Calculations on the (001) surface plane of nickel zinc oxide (Ni4ZnO5) (Immm) (21.9-Å-thick slab) with r²SCAN (remark: not the ground state) yield a net magnetic moment of 0.80 μB per atom. Calculations on hafnium zirconium indium nitride (HfZr3In4N8) (I4mm) with PET-MAD-S 1.6 (machine-learned potential) yield a bulk modulus of 196 GPa. With r²SCAN, we obtain for the point defect Ag(Pt) (next to 6 Co, 4 Pd and 2 Pt) in intermetallic Co5Pt2Pd (Pmm2) (1 out of 8) a density of states within about 0.4 eV of the Fermi level of 0.813 states/eV per atom, a spin polarisation near the Fermi level of -64.09 %, a net spin moment of the cell of 43.05 μB and a largest spin moment on one atom of 2.123 μB. Calculations on a (100)-oriented film of intermetallic Mg2LaZn2 (roughly 9 angstroms thick, using the ordered phase's crystallographic axes) with r²SCAN yield a density of states within about 0.2 eV of the Fermi level of 0.761 states/eV per atom. Calculations on the point defect V(Hf)^{0} (site 3 of 3) in Hf3Zr2CN4 (R3m) (30-atom supercell, elemental reference states) with PBEsol yield a formation energy of 3.33 eV. Calculations on the point defect Nb(Si) in beta-MoSi2 (1 out of 18) with TM yield a calculated gap between filled and empty levels of 0.000 eV. With r2SCAN+SOC, we obtain for the point defect Rh(Mo) in molybdenum phosphide (MoP2) (Cmc21) (1 out of 12) (remark: doubtful: it includes the strain energy of another functional's geometry) a substitution energy of 1.11 eV. Calculations on intermetallic CrPt5(101) (P4/mmm) (10.6-Å-thick slab) with MGGAC yield a work function of 4.96 eV. With HSE06, we obtain for Pb substituting for Li (site 1 of 2) in hexagonal LiO (P63/mmc) (1 in 36) a calculated widest gap near the Fermi level of 2.553 eV, a net spin moment of the cell of 1 μB and a largest spin moment on one atom of 0.085 μB. Measurements on undoped LiO (P63/mmc) find an optical gap of 3.0 eV (powder, 295 K, UV/Vis diffuse reflectance). With SevenNet-0 (machine-learned potential), we obtain for the point defect V(Br)^{0} in BaH2O7Br2 (C2/c) (24-atom supercell, elemental reference states) a formation energy of 1.15 eV. With r²SCAN, we obtain for the (11-20) surface plane of barium tin nitride (Ba3SnN) (P63/mmc) (11.3-Å-thick slab) a mean distance to the nearest neighbour of 2.857 Å, a distance between the film's outermost nuclei of 11.07 Å and a shortest distance between two atoms of 2.536 Å. With PBEsol, we obtain for intermetallic CaY2Zn2(101) (P4/mbm) (11.8-Å-thick slab) a density of states within about 0.2 eV of the Fermi level of 1.200 states/eV per atom. With r²SCAN, we obtain for the point defect Ge(B) in SrInB2O6 (R-3) (1 out of 8) a density of states within about 0.4 eV of the Fermi level of 0.431 states/eV per atom. With r²SCAN, we obtain for Fe substituting for Rh in BaRh2P2 (I4/mmm) (1 in 10) a density of states within about 0.4 eV of the Fermi level of 0.604 states/eV per atom. Calculations on the point defect Na(Hf) in ordered Hf0.5Zr0.5V2 (F-43m) (1 out of 4) with PET-OMAD-S (machine-learned potential) yield a substitution energy of 2.80 eV. With HISS, we obtain for In4GaP2As3(100) (C2) (18.7-Å-thick slab) a calculated band gap of 1.65 eV. Calculations on intermetallic U2Pd2In(100) (P4/mbm) (3.7-Å-thick slab) with PBEsol yield a mean distance to the nearest neighbour of 2.726 Å, a distance between the film's outermost nuclei of 2.551 Å and a shortest distance between two atoms of 2.622 Å. With LDA, we obtain for the point defect V(In)^{0} (site 1 of 3) in ordered InP0.8As0.2 (C2/m) (periodic cell with 30 atoms) a density of states within about 0.4 eV of the Fermi level of 0.543 states/eV per atom. With r²SCAN, we obtain for P substituting for S in chalcopyrite CuInS2 (I-42d) (1 in 16) a lattice constant a of 5.510 Å, a lattice constant c of 11.19 Å, a mean distance from the doped site to its 4 nearest neighbours of 2.355 Å and a change in volume per atom of 0.096 %. With r²SCAN, we obtain for intermetallic La3Au3Zn8 (P-1) a density of states within about 0.4 eV of the Fermi level of 0.487 states/eV per atom. Calculations on LiBaSr3B3N6 (R-3m) with HSE12s (remark: doubtful: it includes the strain energy of another functional's geometry) yield an energy of mixing from LiSr4B3N6 and LiBa4B3N6 in the Im-3m structure of -1.527 meV/atom. Calculations on intermetallic Ta2TiNi3Al18 (C2) with TM (remark: doubtful: it includes the strain energy of another functional's geometry) yield an energy of mixing from TiNiAl6 and TaNiAl6 in the C2 structure of 1.011 meV/atom. Calculations on tau-MnAl (P4/mmm) with PBEsol yield a density of states within about 0.4 eV of the Fermi level of 0.594 states/eV per atom, a spin polarisation near the Fermi level of -40.07 % and a largest spin moment on one atom of 2.295 μB. When MnAl (τ, P4/mmm) is measured, the ordered moment is 1.94 μB (for Mn). With r2SCAN+D3(BJ), we obtain for an isolated sheet of BaSe2O5 (C2/c) (2-layer-thick film) a hole mass (harmonic mean over directions) of 3.437 m_e. Calculations on BaAl2O4 (P6322) with HSE06 yield a calculated widest gap near the Fermi level of 5.613 eV and a calculated gap between filled and empty levels of 5.613 eV. In experiments on BaAl2O4 (P63), the band gap is 5.8 eV (approximate). With r²SCAN, we obtain for CrMnO4 (Cmcm) (remark: not the ground state) a largest spin moment on one atom of 3.961 μB. With r²SCAN, we obtain for intermetallic Ti2ZnAl(110) (P4/mmm) (7.9-Å-thick slab) a surface energy of 1.84 J/m². With r²SCAN, we obtain for Ir substituting for Ge in GeS2 (I-42d) (1 in 10) a calculated widest gap near the Fermi level of 0.491 eV and a calculated gap between filled and empty levels of 0.000 eV. In experiments on undoped GeS2 (amorphous), the optical gap is 3.2 eV (298 K, approximate). Calculations on the (11-20) surface plane of zinc telluride (ZnTe) (P6422) (7.1-Å-thick slab) with r²SCAN yield an ionization potential of 4.94 eV. Measurements on ZnTe (cubic) find an ionisation energy of 5.76 eV (298 K, photoelectric threshold). With MACE-MPA-0 (machine-learned potential), we obtain for KScSeS (C2/m) a bulk modulus of 42 GPa. Calculations on intermetallic Pt7Ag6 (R-3m) with r²SCAN yield a lattice constant a of 5.299 Å, a lattice constant c of 27.37 Å, a density of 15.07 g/cm³, a mean distance to the nearest neighbour of 2.706 Å and a shortest distance between two atoms of 2.621 Å. Calculations on an isolated sheet of indium selenide (In3Se4) (R-3m) (layer count 1) with HSE06+D3(BJ) yield a density of states within about 0.2 eV of the Fermi level of 0.143 states/eV per atom.